Calculated properties

Calculations on the tetragonal GeSiO₄(1 0 0) surface (space group P4̄2₁m) (film thickness 4.3 Å) with revPBE+D3(BJ) (remark: doubtful: it includes the strain energy of another functional's geometry) yield a surface energy of 1.32 J/m2.
Calculations on the trigonal Si₃CGe₂(112̄0) surface (space group P3m1) (film thickness 5.4 Å) with GGA-PBE yield a density of states within about 0.2 eV of the Fermi level of 0.398 states/eV per atom.
With GGA-PBEsol, we obtain for the tetragonal Cd₃F₂Br₄(1 0 0) surface (space group I4/mmm) (film thickness 15.8 Å) an electron affinity of 5.29 eV.
Calculations on the (010) surface of Pb3GeSn2 (space group Imm2) (13.9 Å film) with r²SCAN yield a calculated band gap of 0.00 eV.
With GGA-PBE, we obtain for neutral arsenic on the indium site (site 6 of 6) in monoclinic In₂PAs (space group Pm) (24-atom simulation cell, with respect to the elemental phases) (remark: doubtful: it includes the strain energy of another functional's geometry) a formation energy of 1.57 eV.
With optB86b-vdW, we obtain for the orthorhombic InSb(0 1 0) surface (space group Pmmn) (film thickness 15.2 Å) (remark: doubtful: it includes the strain energy of another functional's geometry) a surface energy of 0.46 J/m2.
Calculations on tetragonal LiSc₂Ga₂ (space group P4/mbm) with MS2 yield a density of states within about 0.2 eV of the Fermi level of 0.688 states/eV per atom.
With GGA-PBE, we obtain for rhombohedral PbSnSSe (space group R3m) a formation energy of -0.48 eV/atom.
Calculations on the rhombohedral TaGe₂Sb(112̄0) surface (space group R3m) (film thickness 7.3 Å) with r²SCAN yield a density of states within about 0.2 eV of the Fermi level of 0.361 states/eV per atom.
With WC, we obtain for PtCu3 (space group Pm-3m) a density of states within about 0.2 eV of the Fermi level of 0.417 states/eV per atom.
Calculations on an arsenic-for-sulfur substitution (site 2 of 4) in trigonal InGa₃S₄ (space group P3m1) (sublattice concentration 1/16) with rev-vdW-DF2 yield a substitution energy of 1.85 eV.
With r²SCAN, we obtain for the hcp Ni(101̄0) surface (film thickness 16.9 Å) a calculated band gap of 0.00 eV. Experimentally, bulk Ni (Fm-3m) has a band gap of 0 eV (a metal, no gap).
Calculations on orthorhombic Ta₂O₅ (space group Cmmm) with GGA-PBEsol yield a calculated band gap of 2.16 eV. Experimentally, Ta2O5 (phase not stated) has a band gap of 4.1 eV (approximate value).
Calculations on the (100) surface of Co2GeSi (space group P21) (13.4 Å film) with GGA-PBE yield a work function of 4.50 eV.
With GGA-PBE, we obtain for the 4H-SiC(101̄0) surface (H-capped slab of thickness 10.7 Å) a distance between the film's outermost nuclei other than H of 9.794 Å and a shortest distance between two atoms other than H of 1.883 Å.
With revTPSS, we obtain for a (001) slab of MgO (with a thickness of about 8 Å) an ionization potential of 5.20 eV.
With r2SCAN+D3(BJ)-ATM, we obtain for a sheet of 2H-TaS2 (space group P63/mmc) (3 layers) a work function of 6.09 eV. Experiment gives TaS2 (P63/mmc) a work function of 5.6 eV.
With LDA, we obtain for a sheet of MoSeTe (space group C2/m) (1 layer) an electron affinity of 4.05 eV.
With GGA-PBE, we obtain for the tetragonal YBa₂Cu₃O₆(1 0 1) surface (space group P4/mmm) (film thickness 3.7 Å) a work function of 4.00 eV.
Calculations on a neutral vacant germanium site (next to 1 Pd, 5 Pt and 2 Si) in monoclinic Pt₃PdGe₂Si₂ (space group Pm) (32-atom simulation cell, with respect to the elemental phases) with r²SCAN (remark: doubtful: it includes the strain energy of another functional's geometry) yield a formation energy of 0.55 eV.
Calculations on tetragonal PbSnO₂ (space group P4mm) with LDA yield a calculated band gap of 0.70 eV.
Calculations on a hafnium-for-niobium substitution (site 2 of 2) in rhombohedral ZrNb₃C₄ (space group R3̄m) (sublattice concentration 1/12) with GGA-PBE yield a lattice constant a of 3.211 Å, a lattice constant c of 31.54 Å, a mean distance from the doped site to its 6 nearest neighbours of 2.281 Å and a change in volume per atom of 0.611 %.
Calculations on orthorhombic MgHgZnTe₃ (space group Imm2) with GGA-PBEsol yield a lattice constant a of 4.470 Å, a lattice constant b of 4.488 Å and a lattice constant c of 19.07 Å.
With r²SCAN, we obtain for RbAuI3 (space group C2/m) a calculated band gap of 0.84 eV. Experiment gives it a band gap of 1.11 eV (distorted double perovskite, monoclinic, powder absorption spectroscopy).